DFT results

[WC] AgAuZnGeTe4 in #82, (1,1) superlattice (remark: doubtful: it includes the strain energy of another functional's geometry): energy of formation = 0.00 eV/atom
[PBEsol] Gd2VAsO8 in Pmma, 2 + 2 superlattice: bulk modulus = 132 GPa
[DD-PBE0] post-perovskite MgGeO3 in Cmcm: computed band gap = 5.63 eV; vs experiment: MgGeO3 (Pbca): optical gap 5.68 eV (polycrystal, 295 K, diffuse reflectance)
[PBEsol] YTi2Co in #11: energy of formation = -0.14 eV/atom
[r2SCAN] Hf4Fe3Ir in #123: volume = 16.0 Å³/atom
[mBJ] BeMgCdSSe2 in Pmn21, 2 + 2 superlattice: mean electron mass = 0.28 m_e
[G0W0+BSE] ordered Mg0.75Zn0.25S in #215: reflectance at 589 nm = 14.62 %, refractive index at 589 nm = 2.238
[PET-OMat-S (machine-learned potential)] PdPtNi6 in #187, (1,1) superlattice: energy of formation = -0.01 eV/atom
[PET-MAD-S 1.6 (machine-learned potential)] Hf2Zr4Pt3Rh3 in Pmmm, 1 + 1 superlattice: bulk modulus = 166 GPa
[PBEsol] Au3GaTe4 in I-42m: volume = 29.3 Å³/atom
[PBEsol+DMFT] SrRh2B2 in #70: largest lasting moment of a d shell in the paramagnet = 0.021 μB, largest instantaneous moment of a d shell = 1.210 μB, mass enhancement of the quasiparticles = 1.032
[SCAN] Pd4AgAuSn2 in P4/mmm, 1 + 1 superlattice: volume = 16.5 Å³/atom
[TPSS] NaCl-type CdTe: reflectance at 589 nm = 43.25 %, refractive index at 589 nm = 4.555, extinction coefficient at 589 nm = 1.116, refractive index at 193 nm = 1.652, extinction coefficient at 193 nm = 2.087; vs experiment: CdTe (F-43m): refractive index 2.74 (single crystal, average index)
[WC] TiPd2 in #139: density of states within about 0.4 eV of the Fermi level = 0.647 states/eV per atom
[PBEsol] USTe in #129: computed band gap = 0.00 eV
[HSE06+D3] Sb2SSe2, two-dimensional crystal, 2L, parallel, top-layer Se over bottom-layer S: ionization energy = 5.53 eV
[MACE-MPA-0 (machine-learned potential)] BaCaAg in #63: bulk modulus = 19 GPa
[MACE-MPA-0+D3(BJ) (machine-learned potential)] GeS2 in #14 (remark: doubtful: it relaxed to a cell whose proportions differ from the given one's by over 8%): energy of formation = -0.41 eV/atom; vs experiment: GeS2 (phase not stated): formation enthalpy -125.4 kJ/mol (298 K)
[SCAN+rVV10] MnMoCo2Ni4 in #123, (1,1) superlattice (remark: doubtful): volume = 11.2 Å³/atom
[PBEsol+SOC] Heusler MnFe2Si: net moment = 0.75 μB/atom; vs experiment: saturation moment per atom 0.44 μB (L21, spontaneous magnetisation at 4.2 or 5 K)
[BEEF-vdW] ordered CoAl0.5Ga0.5Ge in #14, (2,2) superlattice: density of states within about 0.4 eV of the Fermi level = 0.608 states/eV per atom
[r2SCAN] MoSe2F in #166 (remark: doubtful: the cell's symmetry or starting geometry may have kept it from a lower structure): density of states within about 0.4 eV of the Fermi level = 0.516 states/eV per atom
[r2SCAN] Hf2Fe3As2 in #160: mean electron mass = 0.95 m_e
[SevenNet-0 (machine-learned potential)] CaMgZn2O2S2 in #156, (1,1) superlattice: bulk modulus = 80 GPa